LiNaMoO4 (No. 82) | HSE06 | computed band gap Eg: 6.2 eV
CdSnGe2As4 (No. 82) | PBEsol | computed band gap Eg: 0.0 eV
Al2O3 (R3m), +1.5% biaxial strain in the (0001) plane | r2SCAN | computed band gap Eg: 4.8 eV; vs expt.: unstrained Al2O3 (R-3c): band gap 9.0 eV
Ba2AuCu (No. 160), under uniaxial strain of -1.2% in the [1-100] direction | PBEsol | computed band gap Eg: 0.0 eV
ZrSi3CGe3 (No. 160) | r²SCAN-L | computed band gap Eg: 0.0 eV
NH4At (No. 44) | PBEsol+SOC | computed band gap Eg: 2.1 eV
Cs2Rb2CdP2 (No. 166) | HSE06 | computed band gap Eg: 1.3 eV
Zr5Ga (P4/mmm) | HSE06 | computed band gap Eg: 0.0 eV